When NbN in Fm-3m (at 5 GPa) is calculated with optB88-vdW, the mean atomic volume is 10.7 Å3/atom. Measurements on NbN (Fm-3m) at ambient pressure find a volume of 10.50 Å³/atom (diffraction). When NiV2 in Fm-3m is calculated with MACE-MPA-0 (machine-learned potential), the mean atomic volume is 14.6 Å3/atom. We ran PBEsol on Al4Co in I4/m and found that its mean atomic volume is 13.8 Å3/atom. We ran PBEsol on Sn3C2Ge in P3m1 and found that its mean atomic volume is 19.5 Å3/atom.